fcc TbH3 by r2SCAN → atomic volume 8.7 Å3/atom
Li-Y compound LiY (space group C2/m) by r2SCAN → atomic volume 27.3 Å3/atom
copper nickel hafnium oxide CuNiHfO4 (space group P2/c) by r²SCAN+U → atomic volume 10.8 Å3/atom
stishovite (SiO2) (space group P42/mnm) by r²SCAN+rVV10 → atomic volume 7.8 Å3/atom [experiment: volume 7.75 Å³/atom (diffraction)]
magnesium molybdenum chromium carbide Mg2MoCr3C2 (space group P63/mmc) by r2SCAN → atomic volume 13.4 Å3/atom
Co2RhSi (space group F-43m) by r2SCAN → atomic volume 11.7 Å3/atom
MnPd3 (space group P63/mmc) by revTPSS → atomic volume 14.5 Å3/atom [experiment: MnPd3 (I4/mmm): volume 14.83 Å³/atom (diffraction)]
La3Rh2Pt (space group P63/mcm) by r2SCAN → atomic volume 26.1 Å3/atom
BiFe2SbO6 (space group Cmc21) by r2SCAN → atomic volume 13.5 Å3/atom
gallium vanadium oxide GaV4O8 (space group C2) by r2SCAN → atomic volume 10.8 Å3/atom
iron tantalum telluride FeTa2Te6 (space group C2/m) by r²SCAN+rVV10 → atomic volume 27.0 Å3/atom
Ta-Mo-Fe compound Ta2MoFe6 (space group R-3m) by r2SCAN → atomic volume 13.4 Å3/atom